Ir8ZnAl7 (Pm-3m, #221) by r²SCAN => theoretical electronic band gap 0.00 eV
La3AlBr3 (Pm-3m, #221), (100) surface by RPBE => DFT-RPBE adsorption energy E_ads of H -0.28 eV
Lu2Si2O7 (Fd-3m) by HSE => theoretical minimum vertical gap between the valence and conduction bands 7.16 eV [measured: Lu2Si2O7 (C2/m): optical gap 7.15 eV (10 K, exciton peak in synchrotron VUV luminescence excitation)]
zinc-blende HgTe by r2SCAN+rVV10 => shear modulus 13 GPa, modulus of elasticity 36 GPa [measured: shear modulus 14.7 GPa, Young's modulus 39.4 GPa (290 K, Hill average from single-crystal stiffnesses)]
Sr6Nb7O21 (R-3, #148) by r²SCAN => net magnetization 0.00 Bohr magnetons per atom
CuZr8N8S5 (P2/m, #10), (001) surface by r²SCAN => γ_surf 0.36 J/m2
Pb11GdSbTe17 (P1, #1), (10-1) surface by r2SCAN+rVV10 => γ_surf 0.39 J/m2
SnSiO4 (I41md, #109), (110) surface by r²SCAN => ionization potential (IP) 7.73 eV